DFT results

Crystal  Space group  Case  Method  Remark  Result  measured
SiWO4  Cmmm  -  PBE  -  formation enthalpy -2.16 eV per atom  -
WSSe  -  2D slab, biaxial strain ε$_∥$ = +3.2%  PBEsol+SOC  -  electron effective mass 0.36 m_0  -
LuSc$_2$N$_3$  Immm, no. 71  uniaxial strain ε = +1.6% along [001]  MACE-MPA-0 (machine-learned potential)  -  lowest Γ-point phonon frequency excluding acoustic modes (imaginary reported as negative) 165.9 1/cm  -
Y3BiO4Se2  Amm2  +0.5% biaxial strain in the (010) plane  PBEsol  doubtful  electron effective mass 0.94 m_0  -
BaPbZr$_2$O$_6$  P4/mmm, no. 123  uniaxial strain ε = -3% along [110]  PET-OMat-S (machine-learned potential)  -  strain-induced change in total energy 8.932 meV/atom; uniaxial normal stress (compression negative) -6.384 GPa  -
EuCo$_2$As$_2$  I4/mmm, no. 139  -  PBE  -  atomic volume 16.9 Å³ per atom  -
AgI  F-43m  -1.5% biaxial strain in the (001) plane  PBE  without LO-TO splitting  ω$_{max}$(Γ) 94 1/cm  AgI (P63mc): highest zone-centre phonon = 112 cm⁻¹ (nanostructure, Raman scattering)
Cu3CS  Pmmm  -  LDA  -  atomic volume 11.8 Å³ per atom  -